Calculated properties

## Hf3Si3N8 (R-3m)
vdW-DF3-opt2 results
lowest optical-branch frequency at the BZ center (negative for an imaginary mode): 119.5 cm-1

## Pd9InSn2 (#164)
PET-OMat-S (machine-learned potential) results
compression modulus: 143 GPa

## CoCu5 (#123)
GGA-PBEsol results
electronic density of states near the Fermi level (within about 0.2 eV): 0.591 states/eV per atom
spin polarization P close to the Fermi level: -49.11 %
maximum local spin moment: 1.608 Bohr magnetons

## KSrBiBr6 (P312)
HSE06 results
lowest optical-branch frequency at the BZ center (negative for an imaginary mode): 21.40 cm-1

## Ca2In4SO7 (#160)
r²SCAN+D3(BJ)-ATM results
remark: without LO-TO splitting
highest-frequency Γ mode without LO–TO splitting: 578 cm-1

## CaF2 (#136)
r²SCAN+D4 results
relative energy (fluorite-type polymorph taken as zero): 88.32 meV atom⁻¹

## YLu3S8 (P1)
HSE06 results
remark: doubtful: it includes the strain energy of another functional's geometry
formation enthalpy: -1.87 eV atom⁻¹

## CaZnOS (#186)
PBEsol+D3 results
lowest optical-branch frequency at the BZ center (negative for an imaginary mode): 74.76 cm-1

## 2H-AuAlO2 (#194)
LDA+U results
remark: without LO-TO splitting
highest-frequency Γ mode without LO–TO splitting: 793 cm-1

## Au3P2 (#115)
MACE-MPA-0 (machine-learned potential) results
remark: without LO-TO splitting
highest-frequency Γ mode without LO–TO splitting: 200 cm-1

## TiMoAu (#129)
GGA-PBEsol results
bulk resistivity × MFP, c direction: 14.86 10⁻¹⁶ Ω m²

## Sc2SSe2 (#12)
GGA-PBEsol results
remark: without LO-TO splitting
highest-frequency Γ mode without LO–TO splitting: 319 cm-1

## WTe2 (#160)
rVV10 results
lowest optical-branch frequency at the BZ center (negative for an imaginary mode): 116.2 cm-1
orientation-averaged phonon thermal conductivity at 300 K: 14.17 W m-1 K-1
phonon thermal conductivity perpendicular to the c-axis at 300 K: 20.26 W m-1 K-1
mean κ_lat of the monoisotopic crystal at T = 300 K: 14.54 W m-1 K-1

## HfRuCoZn (#216), cell parameters taken from HfRuCoAl
LDA results
electronic density of states near the Fermi level (within about 0.2 eV): 0.953 states/eV per atom
mean Fermi speed: 2.882 10⁵ m/s
maximum local spin moment: 0.000 Bohr magnetons

## In3Ga2Al2As7 (#119)
PET-MAD-S 1.6+D3(BJ) (machine-learned potential) results
polycrystalline shear modulus in the Voigt-Reuss-Hill approximation: 33.46 GPa
modulus of elasticity (Hill average): 85.46 GPa
c11: 114.8 GPa
c12: 27.06 GPa
c13: 49.00 GPa
c33: 95.22 GPa

## HgGa4Sb4Te (#160), -2% [11-20] uniaxial strain
B3PW91 results
remark: doubtful: differences from other cells or methods may come from unequal k-meshes, smearings or other settings
calculated smallest direct gap: 0.729 eV

## MgSe2 (#12)
GGA-PBEsol results
remark: doubtful: it relaxed to a cell whose proportions differ from the given one's by over 8%
electronic density of states near the Fermi level (within about 0.4 eV): 0.161 states/eV per atom

## Ga4AsSb3 (#160)
GGA-PBEsol results
formation enthalpy: -0.15 eV atom⁻¹

## Zn2CoSn (#194)
HSE06 results
formation enthalpy: 0.15 eV atom⁻¹

## MnRh2Al3 (#123), under biaxial strain of -0.75% in the (001) plane
HSE06 results
electronic density of states near the Fermi level (within about 0.2 eV): 0.221 states/eV per atom
spin polarization P close to the Fermi level: -34.31 %
maximum local spin moment: 3.641 Bohr magnetons
E_strain: 1.271 meV atom⁻¹
mean in-plane normal stress in the tension-positive convention: -1.839 GPa

## Mg5Cu (#189)
vdW-DF3-opt1 results
electronic density of states near the Fermi level (within about 0.2 eV): 0.283 states/eV per atom

## Cr2S3 (#167)
GGA-PBEsol results
remark: without LO-TO splitting
highest-frequency Γ mode without LO–TO splitting: 365 cm-1
measured: Cr2S3 (R-3): highest zone-centre phonon = 363.5 cm⁻¹ (powder, Raman)

## CuAl2SbSe2 (#119)
PET-OMAD-S (machine-learned potential) results
formation enthalpy: -0.39 eV atom⁻¹

## TaNbMo6 (P4/mmm), +1% biaxial strain in the (100) plane
GGA-PBEsol results
electronic density of states near the Fermi level (within about 0.2 eV): 0.484 states/eV per atom
E_strain: 3.853 meV atom⁻¹
mean in-plane normal stress in the tension-positive convention: 3.992 GPa